DFT results

Task: estimate the r2SCAN+rVV10 result for tetragonal Tl2BrF (I4/mcm).
Answer: volume 27 Å³ per atom

Task: estimate the r2SCAN result for CsRb3Zn2O4 (Cm).
Answer: volume 20 Å³ per atom

Q: What does r2SCAN give for IrGe (Pnma)?
A: The volume is 16 Å³ per atom.
Experiment gives it a volume of 15.37 Å³/atom (diffraction).

Task: estimate the r2SCAN+rVV10 result for CaCuN (P42/mmc).
Answer: volume 15 Å³ per atom

Task: estimate the r2SCAN result for trigonal CsDyS2O8 (P-3m1).
Answer: volume 18 Å³ per atom

Task: estimate the PBE result for orthorhombic Pt2RbGe2 (Fmmm).
Answer: volume 26 Å³ per atom

Task: estimate the r2SCAN result for monoclinic potassium pyrophosphate (C2/c).
Answer: volume 17 Å³ per atom

Q: What does r2SCAN+rVV10 give for orthorhombic PtPd2Ac2Ra (Cmcm)?
A: The volume is 29 Å³ per atom.

Task: estimate the r2SCAN result for monoclinic Sr3PO4N (C2/m).
Answer: volume 14 Å³ per atom

Q: What does PBE give for monoclinic NiBaLiGe (P21/m)?
A: The volume is 23 Å³ per atom.

Task: estimate the r2SCAN+rVV10 result for cubic Cd3Te2Cl2 (I213).
Answer: volume 28 Å³ per atom

Task: estimate the r2SCAN+rVV10 result for TlAcTe2 (Fm-3m).
Answer: volume 33 Å³ per atom

Q: What does r2SCAN give for tetragonal LiKS (P4/nmm)?
A: The volume is 22 Å³ per atom.

Q: What does r2SCAN+rVV10 give for tetragonal YCaOF3 (P4/nmm)?
A: The volume is 13 Å³ per atom.

Q: What does r2SCAN+rVV10 give for cubic PdMgLiSb (F-43m)?
A: The volume is 17 Å³ per atom.

Q: What does r2SCAN give for hexagonal Al2Ir3La (P6/mmm)?
A: The volume is 18 Å³ per atom.

Q: What does r2SCAN give for tetragonal ZnCdTe2 (I-42d)?
A: The volume is 32 Å³ per atom.

Task: estimate the r2SCAN+rVV10 result for orthorhombic PdCs2As2 (Cmcm).
Answer: volume 33 Å³ per atom

Q: What does r2SCAN give for PdAu (Pmma)?
A: The volume is 16 Å³ per atom.

Task: estimate the r2SCAN result for tetragonal potassium bromide (P42/mmc).
Answer: volume 48 Å³ per atom
Experiment gives KBr (Fm-3m) a volume of 35.94 Å³/atom (diffraction).

Q: What does optB86b-vdW give for trigonal In3Te2Se2 (P-3m1)?
A: The volume is 32 Å³ per atom.

Q: What does r2SCAN give for monoclinic aluminum oxyfluoride (P21/c)?
A: The volume is 10 Å³ per atom.

Q: What does r2SCAN give for HfCuGe2 (P4/nmm)?
A: The volume is 16 Å³ per atom.

Q: What does r2SCAN give for hexagonal Al2ScBC3 (P63/mmc)?
A: The volume is 13 Å³ per atom.

Task: estimate the r2SCAN result for ScMg3 (P63/mmc).
Answer: volume 23 Å³ per atom

Task: estimate the r2SCAN result for orthorhombic strontium pyrotantalate (Imma).
Answer: volume 14 Å³ per atom
In experiments on Sr2Ta2O7 (Cmc21), the volume is 13.84 Å³/atom (diffraction).

Q: What does HSE06+D3 give for tetragonal Be2Cu2Te3 (I-4m2)?
A: The volume is 20 Å³ per atom.

Task: estimate the HSE06+D3 result for tetragonal SnCd2S4 (I-42m).
Answer: volume 25 Å³ per atom

Q: What does r2SCAN give for monoclinic Ni4NdCa3 (Pm)?
A: The volume is 22 Å³ per atom.

Q: What does PBE give for tetragonal Ru4LaB4 (P42/n)?
A: The volume is 13 Å³ per atom.
In experiments on Ru4LaB4 (P42/n), the volume is 12.68 Å³/atom (diffraction).

Task: estimate the r2SCAN+rVV10 result for orthorhombic BiBaO2Cl (Cmcm).
Answer: volume 22 Å³ per atom

Q: What does r2SCAN give for hexagonal MoTiN2 (P63/mmc)?
A: The volume is 10 Å³ per atom.